## Zn7Mo (Fm-3m, No. 225)
revTPSS results
atomic volume: 14.0 Å³ per atom

## C4H4I2 (P-1)
r²SCAN+rVV10 results
atomic volume: 16.2 Å³ per atom
measured: volume 16.56 Å³/atom (90 K, diffraction)